DFT results

rhombohedral Li2CN2 (R-3m, rhombohedral); DFT-r2SCAN; computed smallest direct gap 4.807 eV
tetragonal ordered InP0.6As0.4 (I-4m2, tetragonal); DFT-HSE06; computed smallest direct gap 0.940 eV; vs experiment: InP0.6As0.4 (alloy, F-43m): band gap = 0.93 eV (film, 4 K, photoluminescence)
orthorhombic LiO2Cl (Cmcm, orthorhombic), under 1 GPa pressure; DD-r²SCANH; computed smallest direct gap 7.571 eV
trigonal Sc2O2Se (P-3m1, trigonal); DFT-HSE06; computed smallest direct gap 2.955 eV; orientationally averaged effective hole mass (harmonic average) 0.472 m_e; VRH shear modulus G 77.59 GPa; Young's modulus (Voigt–Reuss–Hill average) 196.1 GPa; single-crystal elastic constant C11 228.7 GPa; single-crystal elastic constant C12 91.83 GPa
Bi2OTe2 (Cmc21); DFT-HSE06; computed smallest direct gap 1.340 eV
rhombohedral Al3ScZn2O8 (R-3m, rhombohedral), keeping the Zn2ScGa3O8 lattice; DFT-PBEsol; computed smallest direct gap 3.196 eV
stannite Cu2ZnGeSe4 (I-42m), -3.6% uniaxial strain along [100], other dimensions held; DFT-HSE06; computed smallest direct gap 0.943 eV; E_strained − E_unstrained 8.237 meV/atom; uniaxial stress (+ tensile, − compressive) -3.367 GPa; vs experiment: unstrained Cu2ZnGeSe4 (I-4): band gap = 1.38 eV (powder, diffuse reflectance)
monoclinic LaHS2 (P21/m, monoclinic); DFT-HSE06; computed smallest direct gap 3.451 eV
RbK3Na2P2 (P3m1); DFT-HSE06; computed smallest direct gap 0.914 eV
InAl3N4 (Pm), +2% biaxial strain in the (010) plane; optB88-vdW; computed smallest direct gap 1.884 eV
orthorhombic Y2SSe2 (Immm, orthorhombic); WC; computed smallest direct gap 1.387 eV
rhombohedral BaSb2O4 (R-3m, rhombohedral); evGW0@r²SCAN; computed smallest direct gap 3.655 eV
orthorhombic ordered AlP0.25As0.75 (Amm2, orthorhombic); DFT-HSE06; computed smallest direct gap 2.100 eV
orthorhombic TiMg2O4 (Pbam, orthorhombic); DD-r²SCANH; computed smallest direct gap 5.145 eV
rhombohedral GaIn2Y2N5 (R-3m, rhombohedral), under biaxial strain of -2.25% in the (10-10) plane; r²SCANh; computed smallest direct gap 2.628 eV; E_strained − E_unstrained 13.43 meV/atom; avg. in-plane stress (+ = tension) -8.053 GPa
monoclinic Zn2Be2TeS3 (Cm, monoclinic); DFT-HSE06; computed smallest direct gap 2.985 eV